CdZn2Se2Te [P3m1] by PET-OMAD-S (machine-learned potential) (remark: without LO-TO splitting) → maximum zone-center phonon frequency (no LO-TO splitting) 213 cm^-1
γ-magnesium orthogermanate, +3.6% axial strain in the [001] direction by DFT-PBEsol → volume 10.2 Å³/atom; vs lab value: unstrained Mg2GeO4 (Fd-3m): volume = 10.01 Å³/atom (diffraction)
CSi7 [Cm] by PET-OMat-S (machine-learned potential) → frequency of the lowest Γ-point optical mode (negative values denote imaginary frequencies) 112.4 cm^-1
tantala [Pbam] by revTPSS (remark: doubtful: it includes the strain energy of another functional's geometry) → heat of formation -2.65 eV atom⁻¹; vs lab value: Ta2O5 (phase not stated): formation enthalpy = -2100 kJ/mol (298 K)